Relaxed structures from a DFT study of Co on Ga's site in GaSb (F-43m)

They can include metastable forms, forms that only their symmetry keeps from distorting, and reference structures, such as a clean host or a free molecule. Many lattices were held, and may come from another functional.

A supercell with the defect (1 Co, 31 Ga and 32 Sb atoms, charge -1, net moment 3 μB), relaxed in r2SCAN:
64
Lattice="0 12.2716 0 -12.2716 0 0 0 0 12.2716" pbc="T T T"
Ga -6.137 -0.001 0.001
Co 0 0 -0.001
Ga -9.226 3.046 0.029
Ga -12.27 6.137 0.001
Ga -6.136 6.135 0.001
Ga -3.048 9.225 0.029
Sb -10.796 1.476 1.476
Sb -4.59 1.53 1.531
Sb -7.672 4.599 1.532
Sb -1.53 4.589 1.531
Sb -10.74 7.683 1.533
Sb -4.6 7.671 1.533
Sb -7.682 10.74 1.533
Sb -1.477 10.795 1.476
Ga -9.226 0.03 3.047
Ga -12.243 3.046 3.047
Ga -0.03 9.226 3.047
Ga -3.046 12.241 3.046
Ga -6.132 3.062 3.063
Ga -9.209 6.139 3.063
Ga -3.062 6.132 3.062
Ga -6.139 9.208 3.063
Sb -7.671 1.531 4.6
Sb -1.531 1.529 4.591
Sb -10.739 4.599 4.6
Sb -4.599 4.599 4.6
Sb -7.671 7.671 4.601
Sb -1.531 7.671 4.601
Sb -10.74 10.74 4.591
Sb -4.6 10.739 4.6
Ga -6.136 -0.001 6.136
Ga 0 -0.001 6.138
Ga -9.208 3.063 6.139
Ga -3.062 3.062 6.132
Ga -6.135 6.135 6.136
Ga 0.001 6.135 6.136
Ga -9.209 9.208 6.133
Ga -3.062 9.209 6.139
Sb -10.741 1.532 7.682
Sb -4.601 1.532 7.672
Sb -7.671 4.6 7.672
Sb -1.532 4.6 7.671
Sb -10.74 7.672 7.672
Sb -4.6 7.672 7.671
Sb -7.672 10.739 7.672
Sb -1.533 10.741 7.683
Ga -3.047 0.03 9.226
Ga -0.03 3.047 9.225
Ga -6.139 3.062 9.209
Ga -9.209 6.133 9.209
Ga -3.063 6.139 9.209
Ga -12.244 9.225 9.225
Ga -6.133 9.209 9.209
Ga -9.226 12.243 9.225
Sb -7.682 1.531 10.741
Sb -10.74 4.59 10.74
Sb -4.6 4.6 10.74
Sb -7.671 7.672 10.74
Sb -1.532 7.682 10.742
Sb -4.591 10.74 10.741
Sb -1.477 1.477 10.795
Sb -10.795 10.795 10.795
Ga -3.047 3.046 12.242
Ga -9.225 9.226 12.243

A supercell with the defect (1 Co, 107 Ga and 108 Sb atoms, charge -1, net moment 3 μB), relaxed in r2SCAN:
216
Lattice="0 18.4074 0 -18.4074 0 0 0 0 18.4074" pbc="T T T"
Ga -12.285 0.001 0
Ga -6.123 0 -0.001
Ga -15.365 3.045 0.034
Ga -9.204 3.065 0
Ga -12.274 6.133 0.003
Ga -6.133 6.134 -0.002
Ga 0 6.123 -0.001
Ga -15.342 9.204 0
Ga -9.203 9.205 0.002
Ga -3.064 9.205 0
Ga -12.274 12.275 -0.001
Ga -6.13 12.277 0.004
Ga 0.001 12.286 0
Ga -9.203 15.343 0
Ga -3.041 15.367 0.032
Sb -16.934 1.476 1.479
Sb -10.741 1.532 1.533
Sb -4.586 1.53 1.532
Sb -13.809 4.598 1.532
Sb -7.668 4.599 1.534
Sb -1.533 4.585 1.531
Sb -16.875 7.666 1.533
Sb -10.738 7.669 1.534
Sb -4.6 7.668 1.534
Sb -13.808 10.739 1.534
Sb -7.668 10.739 1.534
Sb -1.532 10.741 1.533
Sb -16.877 13.822 1.534
Sb -10.74 13.808 1.534
Sb -4.595 13.812 1.531
Sb -13.822 16.876 1.533
Sb -7.666 16.874 1.533
Sb -1.465 16.941 1.463
Ga -15.364 0.03 3.045
Ga -18.38 3.045 3.046
Ga -0.033 15.368 3.039
Ga -3.038 18.374 3.037
Ga -9.203 0 3.065
Ga -12.275 3.068 3.068
Ga -6.127 3.06 3.06
Ga -15.339 6.132 3.068
Ga -9.202 6.134 3.066
Ga -3.06 6.127 3.06
Ga -12.273 9.205 3.067
Ga -6.133 9.204 3.066
Ga 0.001 9.204 3.065
Ga -15.347 12.281 3.06
Ga -9.204 12.274 3.066
Ga -3.066 12.278 3.068
Ga -12.28 15.347 3.061
Ga -6.13 15.341 3.068
Sb -13.809 1.531 4.6
Sb -7.667 1.533 4.6
Sb -1.533 1.53 4.586
Sb -16.876 4.598 4.6
Sb -10.737 4.6 4.602
Sb -4.6 4.599 4.6
Sb -13.806 7.669 4.602
Sb -7.669 7.669 4.601
Sb -1.533 7.667 4.6
Sb -16.874 10.74 4.6
Sb -10.738 10.738 4.602
Sb -4.6 10.738 4.601
Sb -13.808 13.807 4.6
Sb -7.669 13.807 4.601
Sb -1.529 13.812 4.596
Sb -16.877 16.874 4.587
Sb -10.74 16.873 4.6
Sb -4.594 16.878 4.595
Ga -12.274 0.001 6.133
Ga 0.001 0.001 6.123
Ga -15.339 3.068 6.133
Ga -9.202 3.066 6.134
Ga -3.06 3.06 6.127
Ga -18.405 6.133 6.133
Ga -12.272 6.135 6.135
Ga -6.133 6.133 6.133
Ga -15.341 9.205 6.134
Ga -9.203 9.204 6.134
Ga -3.066 9.203 6.133
Ga -12.274 12.274 6.133
Ga -6.134 12.273 6.134
Ga -0.002 12.276 6.131
Ga -15.347 15.347 6.127
Ga -9.204 15.341 6.134
Ga -3.067 15.34 6.13
Ga -6.13 18.404 6.13
Sb -16.875 1.532 7.668
Sb -10.738 1.533 7.67
Sb -4.6 1.533 7.668
Sb -13.806 4.601 7.671
Sb -7.669 4.601 7.67
Sb -1.534 4.599 7.668
Sb -16.874 7.669 7.67
Sb -10.738 7.669 7.67
Sb -4.601 7.669 7.669
Sb -13.806 10.738 7.67
Sb -7.669 10.738 7.67
Sb -1.533 10.739 7.669
Sb -16.874 13.807 7.668
Sb -10.738 13.806 7.67
Sb -4.601 13.807 7.669
Sb -13.808 16.873 7.669
Sb -7.668 16.874 7.668
Sb -1.532 16.874 7.667
Ga -15.342 0 9.204
Ga -9.203 -0.002 9.202
Ga -3.065 0 9.203
Ga -12.274 3.066 9.205
Ga -6.134 3.066 9.202
Ga 0 3.066 9.203
Ga -15.341 6.134 9.205
Ga -9.204 6.134 9.204
Ga -3.066 6.134 9.202
Ga -12.273 9.203 9.204
Ga -6.134 9.204 9.203
Ga -0.002 9.205 9.202
Ga -15.341 12.274 9.202
Ga -9.203 12.273 9.203
Ga -3.066 12.274 9.204
Ga -12.273 15.341 9.203
Ga -6.133 15.341 9.204
Ga 0.001 15.343 9.203
Sb -13.809 1.533 10.741
Sb -7.67 1.533 10.738
Sb -1.533 1.532 10.741
Sb -16.875 4.599 10.741
Sb -10.739 4.601 10.739
Sb -4.602 4.601 10.738
Sb -13.807 7.668 10.74
Sb -7.67 7.669 10.738
Sb -1.534 7.67 10.738
Sb -16.874 10.737 10.738
Sb -10.738 10.737 10.739
Sb -4.601 10.738 10.738
Sb -13.807 13.806 10.738
Sb -7.669 13.806 10.739
Sb -1.534 13.808 10.74
Sb -16.875 16.874 10.742
Sb -10.738 16.874 10.738
Sb -4.6 16.873 10.74
Ga -6.133 0.001 12.274
Ga 0 0.001 12.284
Ga -15.349 3.059 12.281
Ga -9.206 3.066 12.274
Ga -3.068 3.068 12.275
Ga -12.276 6.131 12.276
Ga -6.135 6.135 12.272
Ga -0.003 6.134 12.274
Ga -15.341 9.202 12.274
Ga -9.204 9.203 12.273
Ga -3.066 9.205 12.273
Ga -12.272 12.273 12.273
Ga -6.133 12.274 12.274
Ga 0.002 12.275 12.274
Ga -15.339 15.34 12.276
Ga -9.203 15.341 12.273
Ga -3.061 15.347 12.28
Ga -12.274 18.405 12.274
Sb -16.878 1.531 13.823
Sb -10.741 1.533 13.809
Sb -4.6 1.532 13.809
Sb -13.811 4.597 13.81
Sb -7.671 4.601 13.807
Sb -1.533 4.599 13.808
Sb -16.875 7.667 13.808
Sb -10.74 7.668 13.807
Sb -4.602 7.67 13.807
Sb -13.807 10.737 13.807
Sb -7.67 10.738 13.807
Sb -1.534 10.74 13.808
Sb -16.876 13.808 13.809
Sb -10.738 13.806 13.807
Sb -4.6 13.807 13.808
Sb -13.809 16.876 13.809
Sb -7.669 16.874 13.808
Sb -1.534 16.876 13.821
Ga -9.204 0.001 15.342
Ga -12.283 3.059 15.349
Ga -6.133 3.069 15.339
Ga -15.349 6.126 15.348
Ga -9.206 6.134 15.341
Ga -3.068 6.133 15.339
Ga -12.274 9.202 15.342
Ga -6.134 9.206 15.341
Ga 0 9.204 15.342
Ga -15.339 12.275 15.339
Ga -9.202 12.274 15.342
Ga -3.06 12.281 15.347
Ga -12.275 15.34 15.339
Ga -6.127 15.347 15.347
Ga -3.047 0.029 15.362
Ga -0.035 3.045 15.362
Ga -18.38 15.362 15.361
Ga -15.364 18.375 15.363
Sb -13.825 1.531 16.878
Sb -7.668 1.532 16.875
Sb -1.48 1.476 16.93
Sb -16.878 4.584 16.876
Sb -10.741 4.599 16.875
Sb -4.6 4.598 16.875
Sb -13.809 7.666 16.875
Sb -7.67 7.669 16.874
Sb -1.533 7.666 16.875
Sb -16.875 10.74 16.876
Sb -10.738 10.737 16.874
Sb -4.6 10.74 16.875
Sb -13.809 13.808 16.876
Sb -7.668 13.807 16.875
Sb -1.534 13.822 16.877
Sb -16.933 16.927 16.931
Sb -10.741 16.875 16.876
Sb -4.587 16.874 16.876
Co -18.397 0.011 18.395
Ga -3.046 3.045 18.377
Ga -15.362 15.362 18.379

A supercell with the defect (1 Co, 31 Ga and 32 Sb atoms, charge -1, net moment 3 μB), relaxed in HSE06 with r2SCAN's correction to the forces for the k-mesh:
64
Lattice="0 12.2056 0 -12.2056 0 0 0 0 12.2056" pbc="T T T"
Ga -6.103 -0.001 0.001
Ga -9.168 3.038 0.025
Ga -0.001 6.103 0.001
Ga -3.043 9.162 0.025
Co -0.013 12.194 0.012
Sb -10.709 1.497 1.494
Sb -4.568 1.525 1.523
Sb -7.627 4.579 1.522
Sb -1.524 4.567 1.524
Sb -10.681 7.639 1.523
Sb -4.58 7.626 1.525
Sb -7.639 10.682 1.524
Sb -1.511 10.695 1.511
Ga -9.169 0.03 3.036
Ga -12.176 3.037 3.037
Ga -6.101 3.048 3.046
Ga -9.158 6.105 3.046
Ga -3.047 6.1 3.047
Ga -6.107 9.159 3.047
Ga -0.025 9.163 3.043
Ga -3.043 12.181 3.043
Sb -7.627 1.524 4.577
Sb -1.523 1.525 4.568
Sb -10.682 4.579 4.577
Sb -4.576 4.576 4.575
Sb -7.63 7.63 4.575
Sb -1.525 7.626 4.58
Sb -10.681 10.683 4.567
Sb -4.58 10.681 4.58
Ga -6.104 0.003 6.103
Ga -9.158 3.048 6.104
Ga -3.047 3.047 6.101
Ga -12.203 6.102 6.103
Ga -6.103 6.103 6.103
Ga -9.158 9.159 6.101
Ga -3.047 9.159 6.106
Ga -0.001 12.204 6.103
Sb -10.681 1.525 7.636
Sb -4.577 1.524 7.627
Sb -7.63 4.576 7.63
Sb -1.523 4.58 7.626
Sb -10.682 7.629 7.627
Sb -4.576 7.631 7.63
Sb -7.627 10.683 7.627
Sb -1.524 10.682 7.639
Ga -3.036 0.03 9.169
Ga -6.104 3.048 9.158
Ga -0.025 3.039 9.167
Ga -9.158 6.102 9.158
Ga -3.047 6.105 9.158
Ga -12.176 9.17 9.169
Ga -6.101 9.16 9.158
Ga -9.168 12.181 9.167
Sb -7.636 1.525 10.681
Sb -1.493 1.499 10.708
Sb -10.681 4.57 10.681
Sb -4.577 4.579 10.682
Sb -7.627 7.629 10.682
Sb -1.523 7.638 10.681
Sb -10.709 10.713 10.709
Sb -4.567 10.683 10.681
Ga -3.036 3.038 12.176
Ga -6.104 6.102 12.203
Ga -9.169 9.17 12.175

A supercell with the defect (1 Co, 31 Ga and 32 Sb atoms, charge -1, net moment 3 μB), relaxed in PBEsol with r2SCAN's correction to the forces for the k-mesh:
64
Lattice="0 12.2541 0 -12.2541 0 0 0 0 12.2541" pbc="T T T"
Ga -6.128 0 0
Ga -9.229 3.026 0.037
Ga -6.126 6.126 0.006
Ga 0.001 6.127 0
Ga -3.027 9.227 0.026
Sb -10.824 1.43 1.444
Sb -1.426 10.828 1.425
Sb -4.583 1.531 1.528
Sb -7.667 4.587 1.53
Sb -1.528 4.583 1.529
Sb -10.722 7.672 1.528
Sb -4.584 7.67 1.525
Sb -7.671 10.725 1.53
Ga -9.22 0.031 3.035
Ga -12.224 3.033 3.035
Ga -0.024 9.229 3.026
Ga -3.026 12.228 3.026
Ga -6.125 3.059 3.061
Ga -9.196 6.129 3.061
Ga -3.057 6.128 3.058
Ga -6.126 9.196 3.059
Sb -7.663 1.531 4.593
Sb -1.529 1.531 4.584
Sb -10.724 4.591 4.592
Sb -4.592 4.597 4.592
Sb -7.658 7.662 4.593
Sb -1.523 7.673 4.584
Sb -10.722 10.727 4.584
Sb -4.584 10.73 4.584
Ga 0 0.001 6.129
Ga -9.198 3.057 6.134
Ga -3.062 3.059 6.125
Ga -6.127 6.127 6.128
Ga -0.005 6.129 6.124
Ga -9.196 9.194 6.126
Ga -3.058 9.197 6.126
Ga -6.127 12.248 6.127
Sb -10.728 1.53 7.676
Sb -4.594 1.531 7.663
Sb -7.66 4.595 7.661
Sb -1.53 4.591 7.664
Sb -10.724 7.661 7.663
Sb -4.592 7.663 7.658
Sb -7.668 10.726 7.667
Sb -1.53 10.726 7.672
Ga -3.037 0.03 9.219
Ga -0.039 3.029 9.226
Ga -6.135 3.056 9.199
Ga -9.198 6.12 9.199
Ga -3.061 6.13 9.196
Ga -12.225 9.218 9.219
Ga -6.126 9.194 9.195
Ga -9.229 12.219 9.227
Sb -7.677 1.527 10.728
Sb -10.728 4.578 10.727
Sb -4.593 4.591 10.724
Sb -7.662 7.661 10.725
Sb -1.528 7.671 10.723
Sb -4.584 10.725 10.723
Sb -1.446 1.433 10.82
Sb -10.82 10.807 10.82
Co -12.248 0.005 12.245
Ga -3.035 3.034 12.224
Ga -9.218 9.219 12.224
